We ran r2SCAN on monoclinic Ba1 Nb1 O6 Ta1 (Pc) and found that its optical dielectric constant calculated with r2SCAN is 4.68. When tetragonal Ba1 O8 Pb1 W2 (I-4) is calculated with r2SCAN, the optical dielectric constant calculated with r2SCAN is 3.88. When monoclinic Cu2 Ge1 Mg1 Se4 (Pc) is calculated with r2SCAN, the optical dielectric constant calculated with r2SCAN is 9.05. We ran r2SCAN on tetragonal AgGaS2 and found that its optical dielectric constant calculated with r2SCAN is 6.22. Measurements on it find an electronic permittivity of 5.7 (optical reflectivity). We ran r2SCAN on LiAg3O2 (Ibam) and found that its optical dielectric constant calculated with r2SCAN is 6.87. When trigonal Cs2 O3 Te1 (P-3) is calculated with r2SCAN, the optical dielectric constant calculated with r2SCAN is 2.80. When K2ZrP2 (Ibam) is calculated with r2SCAN, the optical dielectric constant calculated with r2SCAN is 5.68. We ran r2SCAN on tetragonal As1 Be1 Li1 (P4/nmm) and found that its optical dielectric constant calculated with r2SCAN is 8.10. When trigonal Ga4 Mg3 S5 Se4 (P-3m1) is calculated with r2SCAN, the optical dielectric constant calculated with r2SCAN is 5.71. We ran r2SCAN on ferroelectric LiTaO3 (R3c) and found that its optical dielectric constant calculated with r2SCAN is 4.63. When LiTaO3 (R3c) is measured, the electronic permittivity is 4.5 (single crystal, in the basal plane, 300 K, infrared reflectivity fit). We ran r2SCAN on rhombohedral Cl3 Rh1 Te6 (R-3c) and found that its optical dielectric constant calculated with r2SCAN is 9.12. We ran r2SCAN on monoclinic Cl1 I2 In3 (C2/m) and found that its optical dielectric constant calculated with r2SCAN is 8.14. When delafossite SmCuO2 is calculated with r2SCAN, the optical dielectric constant calculated with r2SCAN is 4.67. When LaScS3 (Cmcm) is calculated with r2SCAN, the optical dielectric constant calculated with r2SCAN is 7.43. We ran r2SCAN on orthorhombic Au1 Bi1 K2 (Cmcm) and found that its optical dielectric constant calculated with r2SCAN is 8.10. When rhombohedral BiAlO3 (R3c) is calculated with r2SCAN, the optical dielectric constant calculated with r2SCAN is 5.43.